Calculated properties

With r2SCAN, we obtain for Mg2Zn3O5 (R3m) (remark: doubtful: it includes the strain energy of another functional's geometry) an enthalpy of formation of -2.15 eV/atom.
With optB86b-vdW, we obtain for AlB3As4 (Amm2, no. 38) (remark: doubtful) a hole conductivity effective mass (directional harmonic mean) of 0.641 m₀.
Calculations on MgNbO3 (Pm-3m, no. 221) with r2SCAN yield a computed bandgap of 0.00 eV.
With rev-vdW-DF2, we obtain for tin monoxide (SnO) (Fm-3m, no. 225) a density of 6.786 g/cc, a mean nearest-neighbour (NN) spacing of 2.545 Å, a lattice parameter along the a axis of 5.090 Å and a shortest Sn nearest-neighbor distance of 2.545 Å. Experiment gives SnO (tetragonal, PbO (red) type, P4/nmm) a density of 6.4 g/cm³ (X-ray).
With PBEsol, we obtain for CsNaH2O2 (Pm) (remark: doubtful) a hole conductivity effective mass (directional harmonic mean) of 1.686 m₀.
Calculations on Fe2MnNiB2 (Fmm2, no. 42) with PBE yield a total magnetic moment per atom of 0.99 μB per atom.
With PBEsol, we obtain for SbBP2 (P3m1, no. 156) (on the lattice of AlBP2) a mean nearest-neighbour (NN) spacing of 2.074 Å and a ⟨dNN⟩ (Sb site, 4-fold coordination) of 2.483 Å.
Calculations on Al5B2P7 (Imm2, no. 44) (-1.5% biaxial strain in the (001) plane) with mBJ yield a hole conductivity effective mass (directional harmonic mean) of 0.467 m₀.
With PBE, we obtain for TiTaRu2 (P4/mmm) (-0.5% uniaxial strain along [001]) a mean atomic volume of 15.2 Å^3/atom.
With PBEsol, we obtain for molybdenum dinitride (MoN2) (P63/mmc, no. 194) a B0 of 354 GPa. As measured, MoN2 (3-layer polytype, R3m) has a bulk modulus of 77 GPa (powder, 300 K, synchrotron XRD in diamond-anvil cell).
With GFN1-xTB (tight binding), we obtain for SiGe (P3m1, no. 156) (+1.5% uniaxial strain along [0001]) an elastic strain energy of 2.160 meV/atom and a stress along the uniaxial loading direction (positive for tension) of 1.951 GPa.
With MACE-MPA-0 (machine-learned potential), we obtain for PbZnS2 (R3m, no. 160) a mean atomic volume of 26.7 Å^3/atom.
With PBEsol, we obtain for CsLuS2 (P63/mmc, no. 194) (-3% biaxial strain in the (0001) plane) a mean atomic volume of 25.5 Å^3/atom.
Calculations on Hf2Zr3CN4 (I4mm, no. 107) (+1% uniaxial strain along [110]) with PET-OMat-S (machine-learned potential) yield an elastic strain energy of 1.615 meV/atom and a stress along the uniaxial loading direction (positive for tension) of 4.199 GPa.
Calculations on IrRh (Pmmm) (-1.5% uniaxial strain along [001]) with r2SCAN yield an average DOS within approximately ±0.2 eV of the Fermi level of 1.070 states/eV per atom, an elastic strain energy of 5.465 meV/atom and a stress along the uniaxial loading direction (positive for tension) of -8.403 GPa.
With PBE, we obtain for TaCrC2 (P4/mmm, no. 123) an enthalpy of formation of -0.22 eV/atom.
With LDA, we obtain for ScAl2B5As8 (Cm, no. 8) (remark: doubtful: the gap is so narrow that the bands may be inverted) a hole conductivity effective mass (directional harmonic mean) of 0.224 m₀.
Calculations on TbH2 (Fm-3m) (-1.5% biaxial strain in the (111) plane) with LDA (VWN) (remark: not the ground state) yield a Fermi-surface average of vF of 0.481 10⁵ m/s, an electron spin polarization in an energy window around EF of -93.83 % and a maximum local spin moment of 5.881 μB. In the lab, unstrained TbH2 (Fm-3m) shows an ordered moment of 7.6 μB (for Tb, 4.6 K, neutron diffraction).
Calculations on Sn4Si4C5Ge3 (P3m1) with r²SCAN+rVV10 yield an average DOS within approximately ±0.4 eV of the Fermi level of 0.134 states/eV per atom.
With WC, we obtain for titanium carbide (TiC) (Fm-3m, no. 225) (on the lattice of HfC) an average DOS within approximately ±0.2 eV of the Fermi level of 0.176 states/eV per atom and a Fermi-surface average of vF of 5.296 10⁵ m/s.
With PBE, we obtain for PdPt3Ge2Si2 (Pm, no. 6) a mean atomic volume of 16.1 Å^3/atom.
With r2SCAN, we obtain for VZrTi2N4 (C2/m) a computed bandgap of 0.00 eV.
With MACE-MPA-0 (machine-learned potential), we obtain for Li2CaMgAsPO8 (P3) a mean atomic volume of 11.3 Å^3/atom.
Calculations on Mg2GeSiO6 (R3) (+1% biaxial strain in the (0001) plane) with rigid-ion Morse (force field) yield an elastic strain energy of 2.879 meV/atom and a mean in-plane stress σ∥ (positive = tensile) of 4.732 GPa.